Volume: theory against experiment

### ScCl3·6H2O (P21/c)
| source | value | notes |
|---|---|---|
| r2SCAN+rVV10 | 10.98 Å³/atom | calculated |
| experiment | 11.47 Å³/atom | 173 K, diffraction |

### defect chalcopyrite CdAl2Se4 (I-4)
| source | value | notes |
|---|---|---|
| HSE06 | 26.2 Å³/atom | calculated |
| vdW-DF-cx | 25.92 Å³/atom | calculated |
| PET-OMAD-S (machine-learned potential) | 25.3 Å³/atom | calculated |
| PBEsol | 25.26 Å³/atom | calculated |
| Hartree-Fock | 28.42 Å³/atom | calculated |
| LDA | 24.32 Å³/atom | calculated |
| r2SCAN | 26.06 Å³/atom | calculated |
| rev-vdW-DF2 | 25.74 Å³/atom | calculated |
| experiment | 25.20 Å³/atom | diffraction |

### alpha-GeSe
| source | value | notes |
|---|---|---|
| PBEsol | 22.03 Å³/atom | calculated |
| PBE0 | 24.21 Å³/atom | calculated |
| PBE | 24.61 Å³/atom | calculated |
| MACE-MPA-0 (a learned potential that was trained on PBE), at its own relaxed structure and not DFT's | 24.45 Å³/atom | calculated |
| r2SCAN | 24.78 Å³/atom | calculated |
| r2SCAN+rVV10 | 23.65 Å³/atom | calculated |
| LDA | 21.6 Å³/atom | calculated |
| HSE06 | 24.02 Å³/atom | calculated |
| experiment | 22.57 Å³/atom | diffraction |
| experiment | 22.91 Å³/atom | diffraction |

### Ruddlesden-Popper K3Zn2F7
| source | value | notes |
|---|---|---|
| LDA | 13.61 Å³/atom | calculated |
| PBE | 15.31 Å³/atom | calculated |
| PET-MAD-S 1.6 (machine-learned potential) | 14.39 Å³/atom | calculated |
| MS0 | 14.69 Å³/atom | calculated |
| optB88-vdW | 14.81 Å³/atom | calculated |
| r2SCAN | 14.41 Å³/atom | calculated |
| HSE06 | 14.78 Å³/atom | calculated |
| PBEsol | 14.46 Å³/atom | calculated |
| experiment | 14.60 Å³/atom | diffraction |
| experiment | 14.54 Å³/atom | diffraction |

### Pb2GdAl3O8 (Pn-3m)
| source | value | notes |
|---|---|---|
| r2SCAN | 15.23 Å³/atom | calculated |
| experiment | 15.04 Å³/atom | diffraction |

### C2H3Cl3 (P21/c)
| source | value | notes |
|---|---|---|
| r2SCAN+rVV10 | 14.95 Å³/atom | calculated |
| experiment | 15.61 Å³/atom | 100 K, diffraction |

### KBePO4 (Pna21)
| source | value | notes |
|---|---|---|
| r2SCAN+rVV10 | 12.28 Å³/atom | calculated |
| r2SCAN0 | 12.32 Å³/atom | calculated |
| r2SCAN | 12.49 Å³/atom | calculated |
| experiment | 12.51 Å³/atom | diffraction |

### manganosite (MnO)
| source | value | notes |
|---|---|---|
| LDA | 9.9 Å³/atom | calculated |
| PBE | 10.88 Å³/atom | calculated |
| PET-OMATPES (a learned potential that was trained on r2SCAN), at its own relaxed structure and not DFT's | 10.97 Å³/atom | calculated |
| r2SCAN+U, at 300 K with vibrations | 11.11 Å³/atom | calculated |
| PBE0 | 10.86 Å³/atom | calculated |
| PBEsol | 10.38 Å³/atom | calculated |
| vdW-DF2 | 11.55 Å³/atom | calculated |
| HSE06 | 10.85 Å³/atom | calculated |
| experiment | 11.02 Å³/atom | diffraction |

### monoclinic double perovskite Sr2NiTeO6
| source | value | notes |
|---|---|---|
| r2SCAN | 12.36 Å³/atom | calculated |
| PET-OMat-S (machine-learned potential) | 12.87 Å³/atom | calculated |
| PBEsol | 12.22 Å³/atom | calculated |
| r2SCAN+U | 12.42 Å³/atom | calculated |
| HSE06 | 12.37 Å³/atom | calculated |
| experiment | 12.33 Å³/atom | diffraction |
| experiment | 12.34 Å³/atom | diffraction |

### Na3NpO4(OH)2·2H2O (P21/c)
| source | value | notes |
|---|---|---|
| r2SCAN | 10.48 Å³/atom | calculated |
| experiment | 10.60 Å³/atom | 100 K, diffraction |

### S (Pbcn)
| source | value | notes |
|---|---|---|
| r2SCAN+D4 | 26.02 Å³/atom | calculated |
| experiment | 26.33 Å³/atom | diffraction |

### PdGa2I8 (C2/m)
| source | value | notes |
|---|---|---|
| rev-vdW-DF2 | 38.86 Å³/atom | calculated |
| r2SCAN+rVV10 | 38.97 Å³/atom | calculated |
| experiment | 39.67 Å³/atom | diffraction |

### LiBaB9O15 (R3c)
| source | value | notes |
|---|---|---|
| r2SCAN | 11.46 Å³/atom | calculated |
| experiment | 11.54 Å³/atom | diffraction |

### Cu13Ge3WS16 (P-43n)
| source | value | notes |
|---|---|---|
| r2SCAN | 17.85 Å³/atom | calculated |
| experiment | 18.10 Å³/atom | 293 K, diffraction |

### C3H6AuIN2S (P21/c)
| source | value | notes |
|---|---|---|
| r2SCAN+rVV10 | 12.84 Å³/atom | calculated |
| experiment | 13.27 Å³/atom | 173 K, diffraction |

### cuprostibite (Cu2Sb)
| source | value | notes |
|---|---|---|
| revPBE | 17.05 Å³/atom | calculated |
| PBEsol | 15.78 Å³/atom | calculated |
| PBE | 16.65 Å³/atom | calculated |
| r2SCAN | 16.14 Å³/atom | calculated |
| LDA | 15.27 Å³/atom | calculated |
| rVV10 | 17.12 Å³/atom | calculated |
| PBE0 | 16.4 Å³/atom | calculated |
| MACE-MPA-0 (a learned potential that was trained on PBE), at its own relaxed structure and not DFT's | 16.49 Å³/atom | calculated |
| experiment | 16.28 Å³/atom | diffraction |